Calculated properties

compound; symmetry; case; functional; remark; result; observed
hexagonal Ag3In3Zn; P6_3/mmc; -; PBEsol; -; volume per atom 20 Å³ per atom; -
cubic Al4HfZr; F-43m; neutral V_Zr, 24-site supercell, all Δμ = 0 relative to the elemental phases; PBEsol; -; defect formation energy 3.2 eV; -
trigonal NbS3SeSn; P3m1; N_S (site 6 of 6), site fraction 1/18; r2SCAN+D3(BJ); -; "cell parameter a 3.564 Å; cell parameter along the c axis 23.82 Å; average bond length at the dopant site (3 nearest neighbors) 2.010 Å; per-atom volume change ΔV/V0 -0.177 %"; -
monoclinic MoNb8V2(100) surface; C2/m; 22.6 Å thick film; r2SCAN; -; surface energy per unit area 2.7 J/m²; -
triclinic MgPPd3; P-1; neutral Pd_P, 30-atom supercell; HSE06; -; N(E) within ~0.4 eV of EF 0.312 states/eV per atom; -
Zr4RhCo; I422; neutral H interstitial, 24-atom cell, from the pure elements; r2SCAN+SOC; doubtful: it includes the strain energy of another functional's geometry; defect formation energy -0.8 eV; -
orthorhombic O2Sr; Immm; -; GW (G0W0 from r2SCAN); -; calculated direct band gap 5.269 eV; -
delafossite CuGaO2; R-3m; -; HSE12s; -; "calculated widest DOS gap near the Fermi level EF 2.706 eV; calculated occupied-unoccupied gap 2.706 eV"; band gap = 2.55 eV (powder, optical absorption)
tetragonal Ba5Mg(110) surface; P4/mmm; 9.2 Å thick film; HSE06; -; N(E) within ~0.2 eV of EF 1.261 states/eV per atom; -
Ca2Ru2O7; I41/amd; Pd substituting for Ru, 1 in 8; r2SCAN+SOC; doubtful: it includes the strain energy of another functional's geometry; substitutional energy 2.1 eV; -
trigonal MgSe4Te2Zn5; P31m; -; PET-OMAD-S (machine-learned potential); without LO-TO splitting; highest phonon wavenumber at q = 0 (without LO–TO splitting) 264 cm⁻¹; -
tetragonal Ge2Sn(001) surface; I4_1/amd; 18.0 Å slab, dangling bonds saturated with H; LDA; -; ionisation energy 4.1 eV; -
Br8Nb3; -; neutral V_Br (site 2 of 4) in a sheet, 33-atom supercell; PBEsol; -; N(E) within ~0.4 eV of EF 0.346 states/eV per atom; -
trigonal F3Pt; P321; -; r2SCAN; doubtful: it includes the strain energy of another functional's geometry; E_form -1.2 eV/atom; -
tetragonal CFeY; P4_2/mmc; -; PBEsol+DMFT; -; "largest local d moment surviving at long times in the paramagnet 1.369 μ_B; instantaneous d-shell moment (maximum over sites) 2.082 μ_B"; -
trigonal BaLi2MnO8V2; P-3; neutral v_O (4-fold site), 42-site supercell, all Δμ = 0 relative to the elemental phases; LDA; doubtful: it includes the strain energy of another functional's geometry; defect formation energy 6.1 eV; -
tetragonal AgSe4Zr2; I4_1/amd; Au_Ag, site fraction 1/4; HISS; -; N(E) within ~0.4 eV of EF 0.362 states/eV per atom; -
SeTe3W2; -; Cl_Te (site 1 of 3) in a sheet, site fraction 1/18; r2SCAN; -; "cell parameter a 3.491 Å; length of lattice vector b 6.057 Å; geometric thickness (center to center of the outermost atoms) 3.681 Å; average bond length at the dopant site (3 nearest neighbors) 2.507 Å; relative change in area per atom -0.062 %"; -
Cs4H5K; -; (11-20)-oriented slab, ca. 9 Å thick, in the ordered crystal's own setting; HSEsol; -; ionisation energy 3.6 eV; -
tetragonal RhSn2; I4/mcm; -; PBEsol; -; N(E) within ~0.4 eV of EF 0.377 states/eV per atom; -
Cd2ZnSe3; -; (110) film, about 8 Å thick ({21-30} on the underlying hexagonal axes); HSE06; -; electron affinity χ 3.8 eV; -
trigonal Ga5InN5Sb; P3m1; neutral V_N (site 1 of 5), 36-site supercell, all Δμ = 0 relative to the elemental phases; PET-OMAD-S (machine-learned potential); -; defect formation energy 2.3 eV; -
Cs2I6Th; -; (111)-oriented slab, ~14 Å thick, indexed on the ordered crystal's axes, outermost I replaced by Cl; r2SCAN; -; electron affinity χ 2.1 eV; -
orthorhombic AuV5; Cmmm; Ag_Au, site fraction 1/4; r2SCAN; -; N(E) within ~0.4 eV of EF 0.961 states/eV per atom; -